First-principles data

| Formula | Symmetry | System | measured | Theory | Remark | Result |
|---|---|---|---|---|---|---|
| CaF2 | Fm-3m | -3% biaxial strain in the (001) plane | unstrained CaF2 (Fm-3m): volume 13.59 Å³/atom (diffraction) | PET-MAD-S 1.6 (machine-learned potential) | - | volume per atom 12.9 Å3/atom |
| ordered Ta0.5Nb0.5Ge | P-6m2 | - | - | PBEsol | - | elastic modulus C44 14.23 GPa; direction-averaged Drude plasma frequency 4.562 eV; bare in-plane plasma frequency ω_p,ab 4.109 eV; bare c-axis plasma frequency ω_p,c 5.354 eV; directionally averaged resistivity–mean free path product 11.08 10⁻¹⁶ Ω m²; in-plane ρ_0 × λ (⊥ c) 13.33 10⁻¹⁶ Ω m² |
| MoTiN2 | R3m | - | - | PET-MAD-S 1.6 (machine-learned potential) | - | bulk modulus B 216 GPa |
| L12 Ni3Ge | Pm-3m | - | - | SevenNet-0 (machine-learned potential) | - | lowest ω_opt(Γ) (< 0 if imaginary) 130.3 cm-1 |
| wulfenite (MoO4Pb) | I41/a | - | formation enthalpy -1051.9 kJ/mol (wulfenite, 298.15 K) | LDA | - | E_form -2.12 eV atom⁻¹ |
| HfPd2Si2 | I4/mmm | - | - | PET-OMAD-S (machine-learned potential) | doubtful: the cell is unstable against strain in DFT | G_H 58.16 GPa; Young's modulus E in the Hill approximation 157.1 GPa; elastic modulus C11 211.8 GPa; elastic modulus C12 149.8 GPa; elastic modulus C13 144.3 GPa; elastic modulus C33 292.2 GPa |
| rock-salt AsSn | Fm-3m | - | - | PBE+rVV10L | - | bulk modulus B 69 GPa |
| ZnTe | F-43m | +3% uniaxial strain along [111] | unstrained ZnTe (F-43m): electron mass 0.13 m_e | PBE | - | electron effective mass m* 0.09 m_e |
| zinc-blende InP | F-43m | biaxial ε_∥ = -1.5%, (111) plane | unstrained InP (F-43m): volume 25.27 Å³/atom (diffraction) | GFN1-xTB (tight binding) | - | volume per atom 26.2 Å3/atom |
| Mg4H5F3 | Imm2 | - | - | PBEsol | - | electron effective mass m* 0.51 m_e |
| D022 Al3V | I4/mmm | - | a = 3.78, c = 8.321 Å (D022) | PBEsol | - | density ρ 3.801 g/cm3; average nearest-neighbour interatomic distance 2.643 angstrom; cell parameter a 3.738 angstrom; lattice constant c 8.247 angstrom; avg. NN distance at the V site (12 neighbors) 2.736 angstrom |
| T2-Al2C2Mg | P-3m1 | biaxial ε_∥ = +0.8%, (11-20) plane | - | SCAN | doubtful | harmonic average of the effective mass of holes over crystal directions 0.612 m_e |
| wurtzite OZn | - | under 8 GPa pressure | OZn (wurtzite, P63mc) at ambient pressure: bulk modulus 142.56 GPa (single crystal, 298 K, adiabatic, Hill average, ultrasonic pulse) | PBEsol | - | bulk modulus B 182 GPa |
| C2NTaTi2 | P-3m1 | - | - | PBEsol | - | calculated energy gap 0.00 eV |
| cubic H2La | - | biaxial ε_∥ = -1%, (001) plane | unstrained H2La (Fm-3m): volume 15.17 Å³/atom (diffraction) | PET-MAD-S 1.6 (machine-learned potential) | - | volume per atom 15.0 Å3/atom |
| Al2GaNSb2 | Cm | - | - | PBEsol | - | Debye temperature from elastic constants 321.8 K |
| N2NaNb | R-3m | - | - | PBE | doubtful | harmonic average of the effective mass of holes over crystal directions 0.321 m_e |
| PdS | P63/mmc | - | - | LDA | - | DOS within ~0.2 eV of E_F 0.466 states/eV per atom; Fermi-surface average of v_F 4.354 10⁵ m/s |
| ordered Ga0.75Al0.25P | I-42m | in the Ga3AlAs4 lattice | - | PBEsol | - | average nearest-neighbour interatomic distance 2.454 angstrom; avg. NN distance at the P site (4 neighbors) 2.455 angstrom |
| 2H-CSi | P63mc | under 4 GPa pressure | CSi (2H, P63mc) at ambient pressure: band gap 3.3 eV (298 K, indirect, approximate) | GW (G0W0 from PBE) | - | calculated energy gap 3.11 eV |
| LiI | Fm-3m | +1.5% biaxial strain in the (001) plane | unstrained LiI (rock salt, Fm-3m): band gap 6.1 eV (mostly low-temperature values) | PBE+D3 | - | calculated energy gap 4.25 eV |
| ordered Mg0.5Cd0.5S | P-4m2 | biaxial ε_∥ = +2%, (001) plane | - | TPSS | - | calculated direct band gap 2.337 eV |
| rock-salt SrTe | Fm-3m | at 1 GPa | SrTe (NaCl type, Fm-3m) at ambient pressure: a = 6.66 Å (298 K); SrTe (rock-salt, Fm-3m) at ambient pressure: density 4.83 g/cm³ | PBEsol | - | cell parameter a 6.556 angstrom; density ρ 5.072 g/cm3; average nearest-neighbour interatomic distance 3.278 angstrom; shortest center-to-vertex distance in the Sr coordination polyhedron 3.278 angstrom; distance from strontium to the furthest atom in its first coordination sphere 3.278 angstrom; volume change -2.604 % |
| rock-salt SbSc | Fm-3m | - | bulk modulus 58 GPa | PBEsol | - | bulk modulus B 73 GPa |
| F3Mg3N | Pm-3m | biaxial ε_∥ = +1.2%, (111) plane | - | PBE | without LO-TO splitting | highest phonon wavenumber at q = 0 (without LO–TO splitting) 546 cm-1 |
| GaB2N2P | P3m1 | - | - | PET-OMat-S (machine-learned potential) | - | elastic modulus C44 33.61 GPa; Hill-averaged Poisson ratio 0.366; empirically estimated Vickers hardness 8.056 GPa; longitudinal sound speed in the polycrystalline material 7.734 km/s; S-wave velocity of the polycrystalline material 3.559 km/s; Debye temperature from elastic constants 556.4 K |
| Ni2SnZr | Fm-3m | - | - | r²SCAN+rVV10 | - | DOS within ~0.2 eV of E_F 0.535 states/eV per atom; Fermi-surface average of v_F 4.007 10⁵ m/s |
| KN3 | R-3m | - | - | r²SCAN | - | calculated direct band gap 4.978 eV |
| RuRhAgCu | F-43m | - | - | PBEsol | - | DOS within ~0.2 eV of E_F 1.463 states/eV per atom; Fermi-surface average of v_F 2.272 10⁵ m/s; spin polarization around the Fermi energy 24.14 %; max. atomic spin moment m_s 0.715 Bohr magnetons |
| N2SiZn | R-3m | - | N2SiZn (Pna21): refractive index 2.18 (film, at 676.4 nm, in the basal plane, TM guided mode, assumed to be n_y) | PBEsol | - | lowest ω_opt(Γ) (< 0 if imaginary) 96.41 cm-1; ⟨ε_∞⟩ 6.739; directionally averaged long-wavelength refractive index 2.596; optical anisotropy Δn (n_e − n_o) 0.160 |
| rock-salt NZr | - | - | NZr (Fm-3m): plasma energy 8.08 eV (film, Drude-Lorentz fit to a published dielectric function) | LDA | - | DOS within ~0.2 eV of E_F 0.326 states/eV per atom; Fermi-surface average of v_F 10.37 10⁵ m/s; direction-averaged Drude plasma frequency 8.913 eV; directionally averaged resistivity–mean free path product 6.585 10⁻¹⁶ Ω m² |
| tetragonal BaO2 | - | under 5 GPa pressure | - | PBEsol | - | electron effective mass m* 0.55 m_e |